Task: estimate the PW91 result for WO3 (P4/nmm) (+1.5% uniaxial strain along [001]).
Answer: energy relative to the unstrained cell 1.197 meV/atom and uniaxial stress, positive in tension 1.694 GPa

Q: What does MACE-MPA-0 (machine-learned potential) give for SnMoSi (P3212) (-3% biaxial strain in the (0001) plane)?
A: The energy relative to the unstrained cell is 27.24 meV/atom and the mean in-plane stress, positive in tension is -10.07 GPa.

Task: estimate the PET-OMat-S (machine-learned potential) result for Co2SiGe (Pmc21) (+1.6% uniaxial strain along [100]).
Answer: volume 12.6 Å³ per atom

Q: What does HSE give for ilmenite AgSbO3 (R-3) (remark: doubtful: the step to a band edge, which was taken from another method's bands, may not hold here)?
A: The computed band gap is 1.60 eV.
Experimentally, AgSbO3 (R-3) has a band gap of 2.5 eV (ilmenite, ceramic, 300 K, spectroscopic ellipsometry).

Task: estimate the r²SCAN result for Nb5C2N3 (R-3m).
Answer: density of states within about 0.2 eV of the Fermi level 0.433 states/eV per atom

Task: estimate the GGA-PBEsol result for Zr2NO (R-3m).
Answer: density of states within about 0.2 eV of the Fermi level 0.391 states/eV per atom and mean Fermi velocity 7.248 10⁵ m/s

Q: What does GGA-PBEsol give for Ti2WZrC4 (R-3m) (+3% biaxial strain in the (0001) plane)?
A: The lattice constant a is 3.203 Å, the lattice constant c is 29.95 Å, the density is 7.839 g/cm³, the mean distance to the nearest neighbour is 2.218 Å, the shortest distance from Ti to its first shell of neighbours is 2.208 Å and the longest distance from Ti to its first shell of neighbours is 2.214 Å.

Q: What does GGA-PBE give for BiTiO3 (R-3c)?
A: The computed band gap is 0.00 eV.

Q: What does GGA-PBE give for SnRb2F6 (P-3m1)?
A: The computed band gap is 5.18 eV.

Q: What does HSE06@PBE give for ordered BaCd0.5Hg0.5O2 (Pmn21)?
A: The computed band gap is 1.74 eV.

Task: estimate the SevenNet-l3i5 (machine-learned potential) result for HfSiO4 (C2).
Answer: volume 20.5 Å³ per atom
Experimentally, HfSiO4 (I41/amd) has a volume of 10.73 Å³/atom (diffraction).

Task: estimate the PBE0@PBE result for AlBNP (P-6m2) (+3% uniaxial strain along [11-20], other dimensions held).
Answer: computed band gap 1.02 eV

Q: What does DFT-LDA give for GaInNSb (Pmm2) (remark: doubtful: it includes the strain energy of another functional's geometry)?
A: The formation energy is 0.04 eV per atom.

Task: estimate the DFT-LDA result for Zn3S2Se (Cm) (Imm2 order).
Answer: lattice constant a 6.605 Å, lattice constant b 11.45 Å, lattice constant c 3.814 Å, density 4.785 g/cm³ and mean distance to the nearest neighbour 2.314 Å

Task: estimate the r²SCAN result for Ti2C (Fd-3m).
Answer: bulk modulus 148 GPa

Task: estimate the GGA-PBE result for GdN (Fm-3m).
Answer: density of states within about 0.2 eV of the Fermi level 0.053 states/eV per atom, spin polarisation near the Fermi level 82.24 % and largest spin moment on one atom 6.942 μB
As measured, GdN (Fm-3m) has an ordered moment of 7 μB (film, 79.4 nm, for Gd, SQUID saturation magnetisation).

Task: estimate the HSE06@PBE result for a 2D form of ordered InSe0.5S0.5 (remark: doubtful).
Answer: ionization energy 6.56 eV

Q: What does PBE+D3(BJ) give for AlB7N6P2 (Cm)?
A: The electron effective mass is 0.66 electron masses.

Q: What does HSE06@PBE give for calcite-type GaBO3 (R-3c) (+2.4% biaxial strain in the (0001) plane, other dimensions held)?
A: The computed smallest direct gap is 5.361 eV.

Q: What does r2SCAN+rVV10 give for AgCu2Sn (F-43m) (at 8 GPa)?
A: The density of states within about 0.2 eV of the Fermi level is 0.194 states/eV per atom and the mean Fermi velocity is 13.65 10⁵ m/s.

Task: estimate the r²SCAN result for SiO2 (P6422).
Answer: electron effective mass 0.52 electron masses
In experiments on SiO2 (amorphous), the electron mass is 0.5 m_e (film, tunnelling effective mass, thermally grown thin oxide, Fowler-Nordheim tunnelling).

Task: estimate the GGA-PBEsol result for TaNbO5 (Pmn21) (+1.5% biaxial strain in the (001) plane).
Answer: energy relative to the unstrained cell 5.098 meV/atom and mean in-plane stress, positive in tension 4.054 GPa

Task: estimate the HSE06@PBE result for ordered GeS0.25Se0.5Te0.25 (Pm) (+1% biaxial strain in the (001) plane).
Answer: computed band gap 1.23 eV

Task: estimate the GGA-PBE result for SnPbBa2O6 (P4/mmm) (remark: doubtful).
Answer: density of states within about 0.2 eV of the Fermi level 0.055 states/eV per atom

Task: estimate the GGA-PBEsol result for ordered In0.5GaAl0.5O3 (R3).
Answer: lowest optical phonon at the zone centre (negative if imaginary) 147.8 cm⁻¹

Task: estimate the GGA-PBEsol result for layered alpha-AlLiO2 (+2.4% biaxial strain in the (0001) plane).
Answer: strain normal to the (0001) plane -0.603 %

Task: estimate the PET-OMAD-S+D3(BJ) (machine-learned potential) result for WMoSe4 (P-6m2) (+2.4% biaxial strain in the (0001) plane).
Answer: energy relative to the unstrained cell 15.87 meV/atom and mean in-plane stress, positive in tension 5.446 GPa

Q: What does LDA (VWN) give for MoWZr (Imma) (+1% biaxial strain in the (001) plane, other dimensions held)?
A: The density of states within about 0.2 eV of the Fermi level is 0.515 states/eV per atom.

Task: estimate the r²SCAN result for MoHf2CN2 (P3m1) (-1.5% biaxial strain in the (0001) plane).
Answer: density of states within about 0.2 eV of the Fermi level 0.327 states/eV per atom

Q: What does rigid-ion Morse (force field) give for Li4ZrTiSi2O10 (P4mm) (+1.2% biaxial strain in the (001) plane)?
A: The energy relative to the unstrained cell is 3.067 meV/atom and the mean in-plane stress, positive in tension is 3.901 GPa.

Task: estimate the PBE+D3(BJ) result for TaW3S2Se6 (P3m1).
Answer: density of states within about 0.4 eV of the Fermi level 0.198 states/eV per atom

Q: What does GFN1-xTB (tight binding) give for a 2D form of WS2 (-0.75% biaxial strain in its plane) (remark: without LO-TO splitting)?
A: The highest zone-center phonon is 455 cm⁻¹.